Computed values

At the DFT-PBEsol level, ordered Hf0.75Ti0.25Fe in #123 shows a density of 11.79 g/cm³, a mean distance to the nearest neighbour of 2.630 Å, a lattice constant a of 3.051 Å, a lattice constant c of 12.20 Å and a mean distance from the Ti site to its 8 nearest neighbours of 2.580 Å.

According to HSE06+D3(BJ), NbPt3S3Se5 in P3m1 (+2.25% uniaxial strain along [0001], other dimensions held) has a density of states within about 0.4 eV of the Fermi level of 0.232 states/eV per atom.

At the hybrid DFT (HSE06) level, Hf3NiN in #63 shows a calculated band gap of 0.00 eV.

According to PET-OMat-S (machine-learned potential), Gd2Cu2S5 in #84 (remark: without LO-TO splitting) has a highest zone-center phonon frequency of 310 cm-1.

At the DFT (LDA) level, UNI in P4/nmm (remark: doubtful) shows a density of states within about 0.2 eV of the Fermi level of 1.683 states/eV per atom and a spin polarisation near the Fermi level of 98.90 %.

At the DFT (r2SCAN) level, UFeSn in P-62m (remark: doubtful) shows a net magnetic moment of 0.40 μB/atom.

At the SevenNet-l3i5 (machine-learned potential) level, IrCo6 in #166 shows a volume of 11.8 Å³/atom.

At the DFT (r2SCAN) level, ψ-Au3In2 shows a lattice constant a of 4.625 Å, a lattice constant c of 5.742 Å, a density of 12.81 g/cm³ and a mean distance to the nearest neighbour of 2.796 Å. Experimentally, Au3In2 (P-3m1) has a = 4.537, c = 5.659 Å (X-ray diffraction).

At the hybrid DFT (HSE06) level, Ni8Ga in I4/mmm (remark: doubtful: the cell isn't fully relaxed) shows a density of states within about 0.2 eV of the Fermi level of 0.403 states/eV per atom, a spin polarisation near the Fermi level of -43.60 % and a largest spin moment on one atom of 0.857 μB.

At the r2SCAN+D3(BJ) level, NaLi5O6 in R32 (remark: doubtful: it includes the strain energy of another functional's geometry) shows a formation energy of -1.48 eV/atom.

At the optB88-vdW level, B4NP2As in #156 (at 2.5 GPa) shows a calculated band gap of 0.00 eV.

At the vdW-DF2 level, Pd6NiAg in P4/mmm (+0.5% uniaxial strain along [001]) (remark: doubtful) shows a net magnetic moment of 0.16 μB/atom.

According to MACE-MPA-0 (machine-learned potential), Rb2BaPtO4 in #119 has a volume of 19.8 Å³/atom.

At the GFN1-xTB (tight binding) level, PtZr3S6Se2 in #166 (+1.6% uniaxial strain along [0001], other dimensions held) shows an energy relative to the unstrained cell of 0.673 meV/atom and a uniaxial stress, positive in tension of 0.630 GPa.

At the DFT-PBEsol level, La2PtCuAl4 in #38 shows a density of 6.577 g/cm³, a mean distance to the nearest neighbour of 2.642 Å, a lattice constant a of 6.967 Å, a lattice constant b of 4.184 Å, a lattice constant c of 11.16 Å and a mean distance from the La site to its first shell of neighbours of 3.462 Å.

At the vdW-DF3-opt1 level, MoRu2Zn in #225 shows an elastic constant C44 of 115.2 GPa, a Poisson's ratio (Hill average) of 0.337, a longitudinal speed of sound in a polycrystal of 6.036 km/s, a transverse speed of sound in a polycrystal of 2.994 km/s and an elastic Debye temperature of 416.1 K.